First-principles data

Zr-Nb-Mo compound ZrNb$_2$Mo$_2$ (space group Cmcm), (001) slab, 7.0 Å film / HSE03 / computed energy gap 0.00 eV
ordered WSe$_{0.5}$Te$_{1.5}$ (space group Cm), freestanding sheet, 3 layers / HSE06 / computed energy gap 1.06 eV
Ni3CuAl2 (space group Cmmm) / HSE12s / computed energy gap 0.00 eV
tetragonal DyOCl / PBE0 / computed energy gap 5.93 eV [measured: optical gap = 5.72 eV (tetragonal PbFCl-type, powder, diffuse reflectance spectroscopy)]